* In2GaAlSb4 (Pmm2): RPBE average volume per atom 34.1 Å^3/atom
* Rh2O3(II)-type In2O3: MACE-MPA-0+D3(BJ) (machine-learned potential) average volume per atom 12.6 Å^3/atom; vs lab value: In2O3 (R-3c): volume = 12.61 Å³/atom (diffraction)
* GaAl2H9 (P-3m1): DFT-PBE average volume per atom 10.4 Å^3/atom
* NaLiCdSiO4 (Pmm2): MACE-MPA-0 (machine-learned potential) average volume per atom 11.2 Å^3/atom
* AlTaO4 (C2/m): SevenNet-0 (machine-learned potential) average volume per atom 12.1 Å^3/atom; vs lab value: volume = 11.73 Å³/atom (diffraction)
* orthorhombic PtSi (Pnma): SevenNet-0 (machine-learned potential) average volume per atom 15.4 Å^3/atom; vs lab value: volume = 14.95 Å³/atom (diffraction)
* MgV2O6 (C2/m): DFT (LDA) average volume per atom 10.5 Å^3/atom; vs lab value: volume = 11.28 Å³/atom (diffraction)
* Bi2FeRuO6 (R3): SevenNet-0 (machine-learned potential) average volume per atom 13.2 Å^3/atom
* WSSe (Cm): PBE+D3(BJ) average volume per atom 18.7 Å^3/atom
* Cd2HfTiO6 (R3): DFT-PBE average volume per atom 12.3 Å^3/atom
* InGaNAs (R3m): PET-OMat-S (machine-learned potential) average volume per atom 19.5 Å^3/atom
* Ru2GeSi (P21): DFT-PBEsol average volume per atom 13.5 Å^3/atom